Calculated properties

When MnFe5Ga4 (space group P4/mmm) is calculated with PET-OMat-S (machine-learned potential), the V/N is 12 A^3/atom.

When Nb2PdSe6 (space group C2/m, no. 12) (-1.5% isotropic strain within the (100) plane) is calculated with HSE06+D3(BJ), the theoretical E_gap is 0.0 eV.

We ran WC on AlV3 (space group Pm-3n, no. 223) (+1% isotropic strain within the (001) plane) and found that its N(E) within ~0.2 eV of E_F is 1.730 states/eV per atom.

We ran GFN1-xTB (tight binding) on PbGeSi4N8 (space group I-4, no. 82) and found that its elastic constant C13 is 118.8 GPa, its elastic constant C33 is 238.6 GPa, its elastic constant C44 is 92.83 GPa, its ν_VRH is 0.291, its aggregate compressional wave velocity V_P is 7.181 km/s and its speed of sound (shear waves, polycrystal) is 3.897 km/s.

We ran PET-OMat-S (machine-learned potential) on PdMn5 (space group P-3m1, no. 164) (remark: without LO-TO splitting) and found that its maximum zone-center phonon frequency (no LO-TO splitting) is 262 1/cm.

We ran DFT-LDA on SrCaP4 (space group C2) (at 3 GPa) (remark: doubtful: the k-mesh, or the interpolation on it, may be too coarse) and found that its N(E) within ~0.2 eV of E_F is 0.267 states/eV per atom.

When LaGaO3 (orthorhombic perovskite, Pnma) is measured, the band gap is 4.4 eV. When rhombohedral LaGaO3 (space group R-3c) is calculated with DD-RSH-CAM, the theoretical E_gap is 6.6 eV.

As measured, Al2MgO4 (Fd-3m) has a refractive index of 1.72 (mean index). When normal spinel Al2MgO4 is calculated with r²SCAN+D3(BJ), the spectral reflectance at 589 nm is 6.500 %, the real refractive index (589 nm) is 1.684, the extinction coefficient k at 589 nm is 0.000, the real refractive index (193 nm) is 1.990 and the extinction coefficient k at 193 nm is 0.068.

We ran optB88-vdW on δ2-MoN and found that its N(E) within ~0.2 eV of E_F is 0.490 states/eV per atom and its mean Fermi velocity ⟨v_F⟩ is 6.686 10⁵ m/s.

We ran MS-B86bl on Ta3Pd (space group Pm-3n) and found that its N(E) within ~0.2 eV of E_F is 1.027 states/eV per atom.

We ran TM on ordered Ba0.5Sr0.5PtSn3 (space group Amm2, no. 38) (remark: doubtful: it includes the strain energy of another functional's geometry) and found that its E_form is -0.7 eV/atom.

We ran v2-sregTM on Al4CuMnSc2 (space group Amm2, no. 38) and found that its N(E) within ~0.2 eV of E_F is 0.600 states/eV per atom, its spin polarization ratio near the Fermi energy is -32.79 % and its maximum local spin moment is 2.315 μB.

We ran OFR2 on PdPt2NiGe2 (space group P3m1) (remark: doubtful: it includes the strain energy of another functional's geometry) and found that its E_form is -0.4 eV/atom.

When GaAlSTeSe (space group P1) (-1.5% biaxial strain in the (100) plane) is calculated with r2SCAN meta-GGA, the theoretical E_gap is 2.4 eV.

When CuSmGe (space group P4/nmm, no. 129) is calculated with HSE06 hybrid DFT (remark: not the ground state), the N(E) within ~0.2 eV of E_F is 0.404 states/eV per atom, the spin polarization ratio near the Fermi energy is 39.34 % and the maximum local spin moment is 5.203 μB.

We ran MS-PBEl on Co3MoSi4 (space group R3, no. 146) and found that its V/N is 12 A^3/atom.

As measured, unstrained AlLaO3 (R-3c) has a refractive index of 2 (single crystal, at 611 nm). We ran DFT (PBEsol) on rhombohedral perovskite AlLaO3 (+4.5% shear deformation between [0001] and [11-20]) and found that its absorption edge at α = 10 μm⁻¹ is 4.895 eV, its spectral reflectance at 589 nm is 14.87 %, its real refractive index (589 nm) is 2.255, its extinction coefficient k at 589 nm is 0.000, its real refractive index (193 nm) is 2.446 and its extinction coefficient k at 193 nm is 0.698.

We ran DFT-LDA on AsSe2 (space group C2/m) (at 4 GPa) (remark: doubtful: the gap is so narrow that the bands may be crossed or inverted) and found that its theoretical minimum vertical band gap is 0.430 eV.

In the lab, Ru (P63/mmc) shows a volume of 13.55 Å³/atom (diffraction). We ran DFT (PBEsol) on hcp Ru (space group P63/mmc) and found that its V/N is 13 A^3/atom.

We ran LDA+U on MgSr3O (space group Pm-3m, no. 221) and found that its V/N is 28 A^3/atom.

We ran EAM (force field) on TaCoNi2 (space group Amm2) (+3% biaxial strain in the (001) plane, other dimensions held) and found that its strain energy per atom is 29.85 meV atom⁻¹ and its direction-averaged in-plane stress σ_ip (positive for tension) is 12.27 GPa.

When LuFeSi (space group Pnma) is calculated with DFT (PBEsol), the unit-cell edge length a is 6.661 angstrom, the cell parameter along the b axis is 4.100 angstrom, the unit-cell parameter c is 6.703 angstrom, the D_calc is 9.395 g/cm³, the average nearest-neighbour interatomic distance is 2.472 angstrom and the shortest interatomic distance involving Fe is 2.335 angstrom.

When NiMnSrGe2 (space group C2, no. 5) is calculated with HISS, the N(E) within ~0.4 eV of E_F is 0.295 states/eV per atom, the spin polarization ratio near the Fermi energy is 16.88 % and the maximum local spin moment is 3.986 μB.

We ran BEEF-vdW on Pb6AgBa (space group P4/mmm, no. 123) (cell parameters taken from BaAgIn6) (remark: doubtful) and found that its N(E) within ~0.2 eV of E_F is 0.378 states/eV per atom.